When the copper aluminum gallium oxide Cu₂AlGaO₄ in P3̄1m is calculated with revPBE (remark: doubtful: it includes the strain energy of another functional's geometry), the formation enthalpy is -1.50 eV atom⁻¹. We ran DFT (PBE) on Mo₂Cu intermetallic in Fm3̄m and found that its formation enthalpy is 0.95 eV atom⁻¹. We ran r2SCAN meta-GGA on La2Pd3IrGe4 in P4mm (remark: doubtful: it includes the strain energy of another functional's geometry) and found that its formation enthalpy is -0.90 eV atom⁻¹. When Sc₂Ge₂O₅ in P3̄m1 is calculated with DFT-LDA (remark: doubtful: it includes the strain energy of another functional's geometry), the formation enthalpy is -2.43 eV atom⁻¹. When the magnesium chromium silver carbide Mg₂CrAg₅C₂ in P4/mbm is calculated with DFT (PBE), the formation enthalpy is 0.77 eV atom⁻¹. We ran PET-OMat-S (machine-learned potential) on the rubidium lead tin bromide Rb₂PbSnBr₆ in P4/mmm and found that its formation enthalpy is -1.34 eV atom⁻¹. In experiments on Cs2O (R-3m), the formation enthalpy is -345.9 kJ/mol (298 K, thermochemical tables). We ran r2SCAN+rVV10 on Cs2O in Pnma (remark: doubtful: it includes the strain energy of another functional's geometry) and found that its formation enthalpy is -1.16 eV atom⁻¹. We ran PET-MAD-S 1.6 (machine-learned potential) on AlB₃N₃P in Pmm2 (remark: doubtful: it includes the strain energy of another functional's geometry) and found that its formation enthalpy is -0.31 eV atom⁻¹. We ran DFT (PBEsol) on Ge₂ZrSiO₆ in P4/mmm and found that its formation enthalpy is -1.95 eV atom⁻¹. When Cd₃Se₂Te in Immm is calculated with LAK (remark: doubtful: it includes the strain energy of another functional's geometry), the formation enthalpy is -0.50 eV atom⁻¹. When the zinc tin nitride ZnSnN₂ in R3m is calculated with PET-OMAD-S (machine-learned potential), the formation enthalpy is 0.02 eV atom⁻¹. We ran DFT (PBEsol) on Ba2OI2 in Cmmm and found that its formation enthalpy is -2.14 eV atom⁻¹. We ran DFT-LDA on Mn3WP2As2 in Pm (remark: doubtful: it includes the strain energy of another functional's geometry) and found that its formation enthalpy is -0.39 eV atom⁻¹. We ran DFT (PBE) on Al2B2N3As in Pmm2 and found that its formation enthalpy is -0.50 eV atom⁻¹. We ran r2SCAN meta-GGA on Mg3ScGaO6 in R3m (remark: doubtful: it includes the strain energy of another functional's geometry) and found that its formation enthalpy is -2.97 eV atom⁻¹. When the hafnium zirconium chromium nitride HfZr₂CrN₄ in P4mm is calculated with DFT (PBE) (remark: not the ground state), the formation enthalpy is -1.41 eV atom⁻¹. When SrNiOS in Pmmm is calculated with revPBE, the formation enthalpy is -1.17 eV atom⁻¹. We ran DFT (PBE) on ordered Mo₀.₅W₀.₅Sb in P3̄m1 and found that its formation enthalpy is 0.45 eV atom⁻¹. When CaMgPI in R3m is calculated with PBE+D3(BJ), the formation enthalpy is -1.27 eV atom⁻¹. We ran DFT (PBEsol) on CoCu in Fd-3m and found that its formation enthalpy is 0.14 eV atom⁻¹. We ran PBE+D3(BJ) on BiSb₃Te₆ in R3̄m and found that its formation enthalpy is -0.15 eV atom⁻¹. When Ge₂SbBiTe₅ in P3m1 is calculated with rev-vdW-DF2, the formation enthalpy is -0.14 eV atom⁻¹. We ran r2SCAN+rVV10 on the potassium bismuth lead oxide KBiPb₂O₆ in I4̄2m and found that its formation enthalpy is -1.18 eV atom⁻¹. We ran DFT (PBEsol) on La2CuTiSe6 in Fm-3m and found that its formation enthalpy is -1.09 eV atom⁻¹. When In8As5Sb3 in Pm is calculated with PBE+D3(BJ) (remark: doubtful: it includes the strain energy of another functional's geometry), the formation enthalpy is -0.10 eV atom⁻¹. We ran rev-vdW-DF2 on ordered W₀.₂₅Mo₀.₇₅Se₂ in P6̄m2 and found that its formation enthalpy is -0.65 eV atom⁻¹. When NiP2 (C2/c) is measured, the formation enthalpy is -129 kJ/mol, or -0.4457 eV/atom (powder, thermochemical tables). We ran DFT (PBEsol) on monoclinic NiP₂ and found that its formation enthalpy is -0.43 eV atom⁻¹. When PtAu in R-3m is calculated with optB88-vdW, the formation enthalpy is 0.02 eV atom⁻¹. When the hafnium niobium oxide Hf₃NbO₈ in P4̄m2 is calculated with r2SCAN meta-GGA (remark: doubtful: it includes the strain energy of another functional's geometry), the formation enthalpy is -3.55 eV atom⁻¹. We ran optB88-vdW on SnVS₂Se₂ in P6̄m2 (remark: doubtful: it includes the strain energy of another functional's geometry) and found that its formation enthalpy is -0.43 eV atom⁻¹. When the barium europium titanium oxide BaEuTi₂O₆ in P4/mmm is calculated with DFT (PBEsol), the formation enthalpy is -3.26 eV atom⁻¹. When the nickel aluminum silicide Ni₄AlSi₃ in Pmc2₁ is calculated with DFT (PBE), the formation enthalpy is -0.50 eV atom⁻¹.